| Compound | Space group | System | expt. | Method | Remark | Result |
|---|---|---|---|---|---|---|
| Ba2FeNbO6 | P4/mmm | Cl substituting for O (next to 1 Fe and 1 Nb), 16.7% Cl | - | r2SCAN | not the ground state | lattice constant a 4.030 Å; lattice constant c 10.01 Å; change in volume per atom 20.99 % |
| tetragonal IrO2 | P4_2/mnm, tetragonal | (100) facet, 11.2 Å thick film | - | PBE | - | work function 6.1 eV |
| Al5InAs3P3 | P1 | - | - | revPBE+D3(BJ) | doubtful: it includes the strain energy of another functional's geometry | energy of mixing from Al5InP6 and Al5InAs6 in the Cm structure 1.918 meV/atom |
| trigonal InGa2Al3P6 | P31m, trigonal | - | - | HSE03 | doubtful: it includes the strain energy of another functional's geometry | energy of mixing from InAlP2 and GaAlP2 in the P3m1 structure -4.050 meV/atom |
| cubic Mg3Ag2Te4 | P-43m, cubic | Sb(Te) defect, on 1 of 16 sublattice sites | - | PBE+D3 | doubtful: it includes the strain energy of another functional's geometry | substitution energy 1.8 eV |
| MoReS4 | Pm | sheet, 1 layer | - | PBE+D3(BJ) | - | cleavage energy 0.6 J/m² |
| MgAg3 | - | (111) film, about 7 Å thick, with Ti for the outermost Mg | - | PBEsol | - | mean distance to the nearest neighbour 2.872 Å; height between the outermost atoms 4.710 Å; distance from a replaced site to the nearest atom of the rest of the film 2.885 Å |
| zinc-blende GaP | - | (110) facet, 13.5 Å thick film | bulk GaP (F-43m): band gap = 2.26 eV (300 K) | GLLB-SC | - | calculated band gap 1.8 eV |
| hexagonal CoAl | P6_3/mmc, hexagonal | (10-10) facet, 4.6 Å thick film | - | PET-OMat-S (machine-learned potential) | doubtful: the cells may differ in a second way, such as a distortion that only some of them made, so their differences needn't come from the stated change | surface energy 1.2 J/m² |
| MoSeTe | P3m1 | sheet, 1 layer | - | HSE06 | doubtful | electron affinity 4.0 eV |
| Hf2Ti2CN3 | R-3m | neutral Ti-on-Hf antisite, 32-atom cell | - | PBEsol | - | density of states within about 0.4 eV of the Fermi level 0.315 states/eV per atom |
| Sb2S3 | R-3m | sheet, 2 layers | bulk Sb2S3 (Pnma): smallest direct gap = 1.72 eV (single crystal, optical absorption) | HSE06@PBE | - | calculated smallest direct gap 0.867 eV |
| monoclinic LuTaO4 | P2/c, monoclinic | (001) facet, 10.5 Å thick film | - | PBEsol | - | ionization energy 6.6 eV |
| wurtzite SiGe | P63mc | (11-20) surface, 7.8 Å film, hydrogen-capped | - | LDA | - | ionization energy 4.9 eV |
| tetragonal Mg2HfSiAs4 | I-4, tetragonal | - | - | PBEsol | - | lattice constant a 5.929 Å; lattice constant c 11.54 Å |
| graphite (C) | P63/mmc | sheet, 4 layers | C (graphene, P63/mmc): work function = 4.6 eV (monolayer) | rev-vdW-DF2 | - | work function 4.5 eV |
| Sn3SSe5 | R3 | sheet, 2 layers | - | PBE+rVV10L | doubtful | ionization energy 6.1 eV |
| wolframite InNbO4 | - | Sn(Nb) defect, on 1 of 4 sublattice sites | - | AM05+U | - | net spin moment of the cell 1 μB; largest spin moment on one atom 0.179 μB |
| monoclinic WSnTe3Se | C2/m, monoclinic | - | - | PBEsol | - | volume 30 Å³ per atom |
| orthorhombic ordered Hf0.5Zr0.5O2 | Pmmn, orthorhombic | (010) facet, 3.6 Å thick film | - | PBEsol | - | electron affinity 2.5 eV |
| beta-Ga2O3 | - | (100) facet, 11.9 Å thick film | electron affinity = 4 eV (single crystal, (100) face, photoemission spectroscopy) | RPBE | - | electron affinity 4.8 eV |
| GaScO3 | P3m1 | sheet, 4 layers | - | HSE06 | doubtful: the k-mesh, or the interpolation on it, may be too coarse | work function 4.5 eV |
| trigonal TaSnSe4 | P-3m1, trigonal | - | - | r2SCAN+D3(BJ) | - | density of states within about 0.4 eV of the Fermi level 0.304 states/eV per atom |
| orthorhombic Sc2Pb4NbBiO12 | Pmm2, orthorhombic | - | - | r2SCAN | - | density 8.232 g/cm³; mean distance to the nearest neighbour 2.082 Å; lattice constant a 5.862 Å; lattice constant b 8.201 Å; lattice constant c 5.928 Å; mean distance from Nb to its 4 nearest neighbours 1.935 Å |
| rhombohedral Sb2Se2Te | R-3m, rhombohedral | 2D slab, 1-layer | - | SevenNet-l3i5+D3(BJ) (machine-learned potential) | - | formation energy -0.1 eV per atom |
| trigonal Sb3In2 | P-3m1, trigonal | (10-11) facet, 14.3 Å thick film | - | PBE | - | mean distance to the nearest neighbour 3.008 Å; distance between the film's outermost nuclei 13.02 Å; shortest distance between two atoms 2.872 Å |
| ReFe3 | P63/mmc | Mo substituting for Re, 1 in 6 | - | PBE | - | density of states within about 0.4 eV of the Fermi level 1.095 states/eV per atom; spin polarisation near the Fermi level -2.58 %; largest spin moment on one atom 0.053 μB |
| orthorhombic Al3P2As | C222, orthorhombic | neutral Al(i) defect, 24-atom supercell | - | PBEsol | - | largest shift of a host atom 0.234 Å |
| BN | - | Ge(B) defect in a sheet, on 1 of 16 sublattice sites | - | PBE | - | lattice constant a 2.524 Å; height between the outermost atoms 1.486 Å; mean distance from the doped site to its 3 nearest neighbours 1.837 Å; change in area per atom 0.977 % |
| monoclinic LiSbSe2 | P2_1/m, monoclinic | Ge(Sb) defect, doped with 25% germanium | - | HSE06 | doubtful: a missing or small moment may come from starting with too little spin, or none | net spin moment of the cell 0.000 μB; largest spin moment on one atom 0.000 μB |
| rhombohedral SnBiSbTe4 | R3m, rhombohedral | - | - | PW91 | doubtful: the gap is so narrow that the bands may be inverted | electron effective mass 0.11 electron masses |
| orthorhombic Li3PSe2S2 | Fmm2, orthorhombic | - | - | GW (G₀W₀@PBEsol) | - | calculated band gap 3.8 eV |